## TiMoN (R3m), lattice fixed to that of TiMoC
GGA-PBE results
calculated band gap: 0.0 eV

## zirconium carbosulfide MAX phase (P63/mmc), ε_biax = -1.2% in the (11-20) plane
DFT-LDA results
calculated band gap: 0.0 eV
experiment: unstrained Zr2CS (211 MAX phase, hexagonal, P63/mmc): band gap 0 eV (metallic, no gap)

## AuAgZn2 (Fm-3m)
revPBE results
calculated band gap: 0.0 eV

## ZrTi2N3 (I4/mmm), ε_biax = +2% in the (001) plane, all other strains zero
GGA-PBE results
calculated band gap: 0.0 eV